Simulation summary

Task: estimate the DFT (LDA) result for perovskite cadmium metatitanate (space group Pnma).
Answer: volume 10.6 Å³/atom
When CdTiO3 (Pna21) is measured, the volume is 11.03 Å³/atom (diffraction).

Task: estimate the GW (G₀W₀@r²SCAN) result for CdPb3Zn2O6 (space group Cmm2) (on the lattice of CdSn3Zn2O6).
Answer: calculated minimum direct energy gap 1.708 eV

Task: estimate the PBEsol+D3 result for trigonal BrCl2Cs3 (space group P-3m1) (remark: doubtful).
Answer: hole effective mass mh* harmonically averaged over directions 2.822 m₀

Q: What does revTPSS give for trigonal lithium hafnium chloride (LiHf2Cl6) (space group P-31m)?
A: The near-Fermi-level density of states (DOS, window half-width ≈ 0.2 eV) is 0.784 states/eV per atom.

Q: What does hybrid DFT (HSE06) give for rhombohedral Al5P4Sb (space group R3m)?
A: The calculated minimum direct energy gap is 1.457 eV.

Q: What does DFT (r2SCAN) give for monoclinic RePd6Au2 intermetallic (space group C2/m) (-0.5% (010) biaxial strain)?
A: The a-axis lattice constant is 8.790 Å, the lattice parameter b is 3.988 Å, the lattice parameter c is 8.304 Å, the ρ is 14.69 g/cm^3, the average nearest-neighbor distance ⟨dNN⟩ is 2.714 Å and the shortest Pd–neighbor distance in the first coordination shell is 2.693 Å.

Q: What does PET-OMAD-S (machine-learned potential) give for tetragonal As2Ge2HfZr (space group P4mm)?
A: The formation enthalpy is -0.79 eV per atom.

Q: What does DFT (PBEsol) give for Ba2FePtO6 (space group Fm-3m)?
A: The net spin moment is 0.53 μB/atom.

Task: estimate the HISS result for rhombohedral Mg2S5Se2Sn5 (space group R3m).
Answer: calculated band gap 0.00 eV

Task: estimate the DFT (PBEsol) result for cubic CsBi2 intermetallic (space group Fd-3m) (remark: doubtful).
Answer: formation enthalpy -0.38 eV per atom

Task: estimate the hybrid DFT (HSE06) result for trigonal B2N3P3Sb4 (space group P3m1) (remark: doubtful: it includes the strain energy of another functional's geometry).
Answer: formation enthalpy 0.67 eV per atom

Q: What does DFT (r2SCAN) give for hexagonal niobium(V) chloride (space group P6_3/mmc) (remark: doubtful)?
A: The average electron effective mass is 4.65 m₀.

Q: What does PBEsol+U+SOC give for tetragonal lanthanum ruthenium silicide (LaRu2Si2) (space group I4/mmm) (same cell size and shape as URu2Si2)?
A: The near-Fermi-level density of states (DOS, window half-width ≈ 0.2 eV) is 0.461 states/eV per atom.

Task: estimate the DFT (r2SCAN) result for hexagonal TaNbIr6 intermetallic (space group P-6m2) (+3% (0001) biaxial strain).
Answer: out-of-plane strain ε⊥ for the (0001) orientation -1.671 %

Task: estimate the hybrid DFT (HSE06) result for B1 magnesium telluride (uniaxial [001] strain of -0.5%).
Answer: calculated minimum direct energy gap 3.046 eV, median photon energy hν for optical transitions 5.180 eV, E(ε) − E(0) 0.186 meV per atom and uniaxial tensile stress (negative in compression) -0.436 GPa
In experiments on unstrained MgTe (F-43m), the band gap is 3.6 eV.

Task: estimate the vdW-DF-C09 result for orthorhombic Ni5Al3 intermetallic (space group Cmmm) (remark: doubtful: it includes the strain energy of another functional's geometry).
Answer: formation enthalpy -0.57 eV per atom